Simulation summary

Formula	Symmetry	Case	Theory	Debye temperature from elastic wave velocities [K]	experiment
TiWRuCu	P4mm, no. 99	-	GGA-PBEsol	395.2	-
α-hafnium metal	-	under 4.5 GPa	GGA-PBEsol	243.7	Hf (P63/mmc) at ambient pressure: Debye temperature = 252 K (compiled low-temperature limit)
TiRuNiAl	P4mm, no. 99	-	GGA-PBEsol	509.8	-
AgCuIn	F-43m, no. 216	-	GGA-PBEsol	167.8	-
B3N2As	I-4m2, no. 119	-	GGA-PBEsol	1132	-
SrMgSi	P-6m2	-	r²SCAN	330.8	-
lead niobate	P-31m, no. 162	-	GGA-PBEsol	358.3	-
YScIn2N4	R-3m, no. 166	-	GGA-PBEsol	533.1	-
TiAgGa2	P-6m2, no. 187	-	r²SCAN	360.6	-
Zn2SO	P-4m2, no. 115	-	PET-OMAD-S (machine-learned potential)	364.7	-
Ga2ScN3	I-4m2, no. 119	-	GGA-PBEsol	509.6	-
TiAgAl2	P4/mmm, no. 123	-	GGA-PBEsol	453.4	-
HfWC	P3m1, no. 156	-	GGA-PBEsol	383.0	-
TaP	P-6m2	-	GGA-PBEsol	454.1	-
wurtzite SiGe	P63mc, no. 186	+3.6% isotropic strain within the (0001) plane	GGA-PBEsol	428.7	-
K2CuP	Cmcm, no. 63	-	GGA-PBEsol	233.6	-
PdTe2	P-3m1	-	GGA-PBEsol	221.9	Debye temperature = 202 K (trigonal CdI2 type, single crystal, calorimetric, thermal relaxation calorimetry)
GaBP2	P-4m2, no. 115	-	GGA-PBEsol	618.5	-
LaCu2	P6/mmm, no. 191	-	DFT-LDA	205.0	-
B2AlP2Sb	P3m1, no. 156	-	GGA-PBEsol	560.0	-
NiIr3	P4/mmm, no. 123	-	r²SCAN	436.4	-
α-zirconium	P63/mmc, no. 194	-	GGA-PBE	266.9	Debye temperature = 290 K (calorimetric, limit T to 0 K)
AlB2-type vanadium diboride	P6/mmm, no. 191	-	GGA-PBE	1134	Debye temperature = 810 K (calorimetric, low temperature, acoustic modes only convention, low-temperature heat capacity)
CaF2-type PtGa2	-	-	GGA-PBEsol	190.5	-
KSnP	P63mc, no. 186	-	GGA-PBEsol	253.2	-
NbCo2Al	P4/mmm	-	GGA-PBEsol	508.0	-
ZrWC2	P-6m2, no. 187	-	GGA-PBEsol	559.6	-
metallic silver	-	-	GGA-PBE	213.4	Debye temperature = 215 K (representative value)
ZrMoN2	P-6m2	-	GGA-PBEsol	612.2	-
Al3BN2P2	P-4m2	-	GGA-PBEsol	793.1	-
MgHgZnTe3	P3m1, no. 156	-	GGA-PBEsol	168.3	-
RuWMo2	Fm-3m, no. 225	-	GGA-PBEsol	368.3	-